Calculated properties

- HgCdSeTe (112̄0) surface [R3m], 8.9 Å thin film: SevenNet-0 (machine-learned potential) specific surface energy 0.1 J/m^2
- Ni₃Fe₂ (100) surface [C2/m], 7.2 Å thin film: PBE mean nearest-neighbor separation 2.434 Å, extent of the slab's atomic coordinates along the surface normal 6.258 Å, smallest interatomic separation 2.400 Å
- TiNbCN [I-4m2], neutral N vacancy (next to 2 Nb and 4 Ti), 32-atom cell, from the pure elements: PET-MAD-S 1.6 (machine-learned potential) defect formation enthalpy ΔHf 2.4 eV
- Sn4Se5S3 [Cm], sheet, 2 layers: LDA orientationally averaged effective hole mass (harmonic average) 0.394 m_0
- Cu3Au-type CdPt₃, neutral platinum vacancy, Pt-rich case, periodic cell with 32 atoms: PET-OMat-S (machine-learned potential) defect formation enthalpy ΔHf 1.0 eV
- Fe₃Pd (110) surface [Fm3̄m], 8.3 Å thin film: rVV10 calculated band gap 0.0 eV
- AlMn₂VO₆ [R3]: PBE (remark: not the ground state) density 4.728 g cm⁻³, mean nearest-neighbor separation 1.918 Å, unit cell dimension a 5.036 Å, lattice constant c 13.61 Å, average bond length from Mn to its 6 closest atoms 2.068 Å
- Ta₂AgLiO₆ [R3], tantalum-site titanium (site 1 of 2), 1 of 8 replaced: PBEsol (remark: doubtful) total spin moment ms of the cell 1 μB, highest spin moment of any atom 0.240 μB
- Ru₂NbTa (110) surface [P4/mmm], 4.3 Å thin film: r2SCAN specific surface energy 2.5 J/m^2
- wurtzite aluminum arsenide (101̄0) surface [P6₃mc], 13.9 Å thin film: PBEsol specific surface energy 0.7 J/m^2
- Sc₄YN₅ [I4/m], neutral nitrogen vacancy (next to 4 Sc and 2 Y), 40 atoms per supercell, pure elements as reference: WC (remark: doubtful: it includes the strain energy of another functional's geometry) defect formation enthalpy ΔHf 3.8 eV
- TiZrCN [R3m]: WC N(E) within ~0.4 eV of EF 0.300 states/eV per atom
- orthorhombic rhodium germanide (001) surface, 13.0 Å thin film: PBE N(E) within ~0.2 eV of EF 0.449 states/eV per atom
- Pt₂SSe₃ [Cm]: rev-vdW-DF2 N(E) within ~0.2 eV of EF 0.220 states/eV per atom
- D019 Co₃Nb: rVV10 (remark: doubtful: the average over energy may be far from the value at the Fermi level itself, and can even change the other way) N(E) within ~0.4 eV of EF 1.109 states/eV per atom
- rutile-type zirconia (100) surface, 7.4 Å thin film: PBE IP 7.4 eV
- wurtzite indium nitride (112̄0) surface, 7.1 Å thin film: HSEsol calculated minimum direct band gap 1.341 eV [measured: bulk InN (wurtzite, P63mc): band gap 0.7 eV (298 K, approximate)]
- α-quartz GeO2 [P3121], (0001) surface, 9.5 Å film: LAK calculated minimum direct band gap 4.400 eV [measured: bulk GeO2 (hexagonal, quartz type, P3121): band gap 6.6 eV]
- TiMoN2 [P-3m1]: PBEsol (remark: doubtful) N(E) within ~0.2 eV of EF 0.266 states/eV per atom, average Fermi velocity 3.501 10⁵ m/s
- TaVC₂ [P4/mmm]: PBE N(E) within ~0.2 eV of EF 0.510 states/eV per atom, average Fermi velocity 5.154 10⁵ m/s, isotropic shear modulus μ (Hill approximation) 217.1 GPa, Young's modulus (Voigt–Reuss–Hill average) 527.3 GPa, C11 598.0 GPa, C12 211.3 GPa
- TeSeO₆ [P2₁/c]: PBE average bond length from Te to its 6 closest atoms 1.966 Å, average bond length from Se to its 6 closest atoms 1.834 Å
- tantalum monoboride, (001)-oriented slab, thickness ≈ 8 Å, Mo substituted for the outermost Ta: RPBE electron work function 3.9 eV
- InGaS2 [P63mc], Zn substituting for In, 1 in 8: PBE+D3(BJ) substitution energy 0.7 eV
- theta-CuAl₂ (100) surface [I4/mcm], 12.0 Å thin film: r2SCAN+rVV10 electron work function 4.5 eV
- GeSnSTe [Amm2], two-dimensional structure, 2L: HSE06 (remark: doubtful) IP 4.5 eV
- GaInP₂ (100) surface [Pmn2₁], 8.0 Å thin film: HSE06@PBE calculated minimum direct band gap 2.036 eV [measured: bulk GaInP2 (alloy, F-43m): band gap 1.9 eV (295 K)]
- Al₃InAs₄ [I4/mmm], aluminum-site silicon (site 2 of 2), 1 of 12 replaced: PBEsol unit cell dimension a 5.368 Å, lattice constant c 10.72 Å, average distance from the dopant site to its 6 nearest neighbors 2.583 Å, atomic volume change ΔΩ/Ω0 -0.297 %
- W₂Nb (010) surface [Cmmm], 4.5 Å thin film: PET-OMat-S (machine-learned potential) specific surface energy 2.7 J/m^2
- sodium selenate [Fddd], neutral selenium vacancy, 28-atom host supercell: PBEsol calculated largest gap near EF 1.877 eV, calculated E_gap (HOMO-LUMO) 1.877 eV
- MnCo2O6 [C2/m]: PBE+D3(BJ) mean atomic volume 10 Å3/atom
- SnGe₂SiO₈ [Cmm2], neutral tin antisite on the germanium site (site 1 of 2), 24-atom host supercell: PBEsol calculated largest gap near EF 1.652 eV, calculated E_gap (HOMO-LUMO) 1.652 eV
- GeSi₉ [Cm], silicon-site boron (site 1 of 5), 1 of 27 replaced: LDA (remark: doubtful: it includes the strain energy of another functional's geometry) substitution energy 0.6 eV